First-principles data

When Cd2PI (P3m1) is calculated with LDA, the theoretical widest gap near the Fermi level is 0.588 eV and the theoretical gap between filled and empty levels is 0.064 eV. We ran EAM (force field) on an α-iron(111) slab (t_film = 4.1 Å) and found that its surface energy is 2.01 J/m2. As measured, Fe (δ, Im-3m) has a mean surface energy of 2.08 J/m² (solid at melting point). When a sheet of BiSb3Se2Te4 (Cm) (1 layer) is calculated with r2SCAN+D3(BJ), the ionization energy is 5.18 eV. When the (110) surface of B2 KCl (Pm-3m) (10.9 Å film) is calculated with PBE+D4, the ionization energy is 5.44 eV. As measured, KCl (Fm-3m) has an ionisation energy of 8.6 eV (slow-electron absorption).